Simulation summary

- MoCSi in I4mm, (001)-plane biaxial strain: -0.8%: DFT-PBEsol calculated VBM–CBM gap 0.00 eV
- HfZrTiN3 in Imm2: DFT (r2SCAN) first-shell Zr bond distance (max.) 2.299 Å
- LiNi3Cu3Ga in Amm2: DFT (r2SCAN) formation energy per atom -0.10 eV atom⁻¹
- Ta4W4SiCN4 in C222: MACE-MPA-0 (machine-learned potential) volume 12.3 Å³ per atom
- CdHgSSe in P3m1, +1.6% uniaxial strain along [0001]: DFT (LDA) lowest ω_opt(Γ) (< 0 if imaginary) 28.64 cm-1
- TaO2H in P4/mmm, on the lattice of TaO2F: DFT-PBEsol (remark: doubtful) directionally averaged hole effective mass (harmonic mean) 1.725 m_0
- CdZnSe2 in P-4m2: HSE06@PBE calculated lowest direct bandgap 1.720 eV [experiment: CdZnSe2 (alloy, F-43m): band gap 2.1 eV (experimental value quoted from Adachi's 2009 compilation)]
- CdMgSSe in P3m1, under uniaxial strain of +1.5% in the [1-100] direction: DFT (LDA) electron effective mass 0.15 m_0
- In2Ga3As5 in Imm2, (001)-plane biaxial strain: -1.6%: PET-OMAD-S (machine-learned potential) strain energy per atom 3.383 meV atom⁻¹, average in-plane stress (σxx + σyy)/2 (tensile > 0) -1.384 GPa
- Ba3Au2 in R-3, at 1 GPa: DFT-PBEsol a-axis lattice constant 9.803 Å, unit-cell parameter c 18.66 Å, crystal density 7.754 g cm⁻³, mean nearest-neighbor separation 3.271 Å, min. Ba–1NN distance 3.244 Å, first-shell Ba bond distance (max.) 3.913 Å
- PbSiP2 in R3m, (0001)-plane biaxial strain: +1.6%: PBE+D3(BJ) (remark: doubtful) unit-cell parameter c 25.16 Å
- Na11Li3Mn2O9 in P3: PBE+U net magnetization 0.40 μ_B/atom
- ZrNb5CN5 in P3m1, at 8 gigapascals: DFT-PBEsol N(E) within ~0.4 eV of EF 0.393 states/eV per atom
- Hf2SSe3 in P3m1: TPSS calculated VBM–CBM gap 0.34 eV [experiment: Hf2SSe3 (alloy, P-3m1): band gap 1.35 eV (300 K, optical absorption edge)]
- ZrTa2C3 in C2/c: DFT-PBE crystal density 11.55 g cm⁻³, mean nearest-neighbor separation 2.247 Å, a-axis lattice constant 5.569 Å, unit-cell edge length b 9.636 Å, unit-cell parameter c 5.561 Å, angle between the a and c axes of the conventional cell 109.5 °
- CdIn in Pmmn, (001)-plane biaxial strain: -1.5%: DFT-PBEsol N(E) within ~0.2 eV of EF 0.411 states/eV per atom, average in-plane stress (σxx + σyy)/2 (tensile > 0) -0.578 GPa
- Nb2CAs MAX phase: MACE-MPA-0 (machine-learned potential) formation energy per atom -0.65 eV atom⁻¹
- GeSiO4 in C2221, (010)-plane biaxial strain: +0.5%: MACE-MPA-0 (machine-learned potential) (remark: without LO-TO splitting) highest-frequency Γ mode without LO–TO splitting 1066 cm-1
- ScGaO3 in P63/mmc, (0001)-plane biaxial strain: +2%: DFT-PBEsol a-axis lattice constant 3.355 Å, unit-cell parameter c 11.49 Å, crystal density 4.824 g cm⁻³, mean nearest-neighbor separation 1.975 Å, min. Ga–1NN distance 1.928 Å, first-shell Ga bond distance (max.) 1.937 Å
- Ga3InN4 in P3m1: DFT-PBEsol lowest ω_opt(Γ) (< 0 if imaginary) 76.11 cm-1
- Pt2SeTe3 in C2/m: SevenNet-0 (machine-learned potential) (remark: doubtful: it relaxed to a cell whose proportions differ from the given one's by over 8%) formation energy per atom -0.43 eV atom⁻¹
- sulfur (S) in Pm-3m: PBE+D3(BJ) compression modulus 93 GPa [experiment: S (orthorhombic, Fddd): bulk modulus 7.61 GPa]
- Sc3In2N5 in C2/m, +1% uniaxial strain along [001], other dimensions held: DFT-PBEsol strain energy per atom 1.218 meV atom⁻¹, uniaxial stress (tension positive) 3.682 GPa
- Pb2FeNbO6 in P4/mmm: DFT-PBE (remark: doubtful: it includes the strain energy of another functional's geometry) formation energy per atom -1.70 eV atom⁻¹